Computed values

crystal, symmetry, system, functional, remark, result, experiment
NaCl-type YSb, -, -, MACE-MPA-0 (machine-learned potential), -, formation enthalpy -1.17 eV atom⁻¹, "formation enthalpy = -249.3 kJ/mol (powder, high-temperature direct synthesis calorimetry)"
SnLiSc, "F-43m, #216", -, r²SCAN, -, computed Eg 0.00 eV, -
KNaGeAs2, Ima2, -, WC, -, average volume per atom 28.3 Å^3/atom, -
AuSrSi3, "I4mm, #107", "+2.25% biaxial strain in (001), no Poisson relaxation", GGA-PBEsol, without LO-TO splitting, highest phonon wavenumber at q = 0 (without LO–TO splitting) 339 cm-1, -
Sc2InGaO6, R3, -1.5% uniaxial strain along [1-100], DFT-LDA, -, computed Eg (direct) 3.219 eV, -
Ni6FeMn, "Fm-3m, #225", -, GGA-PBEsol, -, density of electronic states g(E) within roughly 0.2 eV on either side of the Fermi level 0.795 states/eV per atom; spin polarization ratio near the Fermi energy -31.46 %; largest atomic spin magnetic moment 3.165 μB, -
CdNa, "Pmmn, #59", -1.2% uniaxial deformation along [100], WC, -, computed Eg 0.00 eV, -
Ga3AlB2N6, P-6m2, -, DFT-LDA, -, computed Eg 1.69 eV, -
PbCs2O3, "Cmc21, #36", -, PBEsol+D3, -, me* 0.45 m_e, -
TiV2HfO8, "Cmm2, #35", -, GGA-PBEsol, -, average volume per atom 10.5 Å^3/atom, -
Pb4C3Ge, P-4m2, "+3% biaxial strain in the (001) plane, other dimensions held", GGA-PBEsol, -, average distance from each atom to its closest neighbor 2.411 Å; shortest center-to-vertex distance in the Ge coordination polyhedron 2.764 Å; d_max from Ge to its first coordination shell 2.764 Å, -
Al6P5As, P-4m2, -, GGA-PBEsol, -, me* 0.31 m_e, -
TiZr2HfN4, "Pmm2, #25", "+3% biaxial strain in (001), no Poisson relaxation", DFT-LDA, -, density of electronic states g(E) within roughly 0.2 eV on either side of the Fermi level 0.384 states/eV per atom, -
GaScN2, "R-3m, #166", +1% equibiaxial strain in (0001), PET-OMat-S (machine-learned potential), -, average volume per atom 10.8 Å^3/atom, -
MnCoNi2, Pmmm, "-2.4% biaxial strain in the (001) plane, other dimensions held", MEAM (force field), not the ground state, strain-induced change in total energy 18.81 meV/atom; mean in-plane stress (negative in compression) -11.79 GPa, -
NiCo3Si8, "Pmmm, #47", +3% equibiaxial strain in (001), GGA-PBEsol, -, strain-induced change in total energy 21.39 meV/atom; mean in-plane stress (negative in compression) 8.476 GPa, -